Calculated properties

Task: estimate the r²SCAN result for MnFe2Ga3 (space group #123).
Answer: maximum magnetic moment on an individual atom 3.24 Bohr magnetons, μ_0M_s 0.00 T, abs((N_↑ − N_↓)/(N_↑ + N_↓)) at E_F 0.00 % and energy gain of the FM state over the most stable alternative spin configuration -96 meV per magnetic atom

Task: estimate the r²SCAN+U result for CaCrF6 (space group #148) (remark: the magnetic order is undecided).
Answer: maximum magnetic moment on an individual atom 1.63 Bohr magnetons, μ_0M_s 0.20 T and energy gain of the FM state over the most stable alternative spin configuration 0.0 meV per magnetic atom

Q: What does r²SCAN+U give for Bi3WO7 (space group #5)?
A: The maximum magnetic moment on an individual atom is 0.38 Bohr magnetons, the μ_0M_s is 0.00 T and the energy gain of the FM state over the most stable alternative spin configuration is -5 meV per magnetic atom.

In experiments on BaNi2(AsO4)2 (R-3), the ordered moment is 2 μB (for Ni, 4.2 K, neutron diffraction).
Q: What does r²SCAN+U give for BaNi2(AsO4)2 (space group #148)?
A: The maximum magnetic moment on an individual atom is 1.71 Bohr magnetons, the μ_0M_s is 0.00 T and the energy gain of the FM state over the most stable alternative spin configuration is -4 meV per magnetic atom.

Task: estimate the r²SCAN+rVV10 result for Th7Te12 (space group #174) (remark: the magnetic order is undecided).
Answer: maximum magnetic moment on an individual atom 0.06 Bohr magnetons, μ_0M_s 0.00 T, abs((N_↑ − N_↓)/(N_↑ + N_↓)) at E_F 18 % and energy gain of the FM state over the most stable alternative spin configuration 9 meV per magnetic atom

Task: estimate the r²SCAN result for SrZnGa (space group #194) (remark: the magnetic order is undecided).
Answer: maximum magnetic moment on an individual atom 0.07 Bohr magnetons, μ_0M_s 0.05 T, abs((N_↑ − N_↓)/(N_↑ + N_↓)) at E_F 3 % and energy gain of the FM state over the most stable alternative spin configuration 0.0 meV per magnetic atom

Q: What does r²SCAN give for TbMn4Si2 (space group #136) (remark: 4f moments left out)?
A: The maximum magnetic moment on an individual atom is 3.44 Bohr magnetons, the μ_0M_s is 0.00 T, the abs((N_↑ − N_↓)/(N_↑ + N_↓)) at E_F is 0.00 % and the energy gain of the FM state over the most stable alternative spin configuration is -218 meV per magnetic atom.

Task: estimate the r²SCAN+U result for Pb2Mn2CrO9 (space group P-1) (remark: the magnetic order is undecided).
Answer: maximum magnetic moment on an individual atom 2.60 Bohr magnetons, μ_0M_s 0.38 T and energy gain of the FM state over the most stable alternative spin configuration 0.0 meV per magnetic atom